Computed values

Calculations on orthorhombic PdSe2 with r2SCAN-L yield a theoretical band gap of 0.28 eV. As measured, PdSe2 (Pbca) has a band gap of 0.49 eV (layered pentagonal, 300 K, photoconductor spectral response).

With HSE06 with spin-orbit coupling, we obtain for CsPbI2Br (Pnma) (r2SCAN+rVV10 optimized structure) a theoretical band gap of 1.29 eV.

Calculations on monoclinic Ga2S3 with HSE06 hybrid DFT yield a theoretical band gap of 2.93 eV. In the lab, Ga2S3 (Cc) shows a band gap of 3.4 eV.

With r2SCANh, we obtain for Cs2AgBiBr6 (cesium silver bismuth bromide) (Fm-3m) (r2SCAN+rVV10 optimized structure) a theoretical band gap of 2.14 eV. As measured, it has a band gap of 2.19 eV (double perovskite).

With HSE06 hybrid DFT, we obtain for TaCl3 (tantalum chloride) (C2/m) a theoretical band gap of 1.42 eV.

With HSE06+D3, we obtain for Zn2MoO4(SeO3) (P21) (remark: D3 may have made this false) a theoretical band gap of 5.43 eV.

With r2SCAN meta-GGA, we obtain for SbSBr (Pnma) a theoretical band gap of 2.03 eV. Experiment gives it a band gap of 2.2 eV.

With r2SCANh, we obtain for BaMnO3 (barium manganese oxide) (P63mc) (r2SCAN+U relaxed structure) a theoretical band gap of 3.61 eV.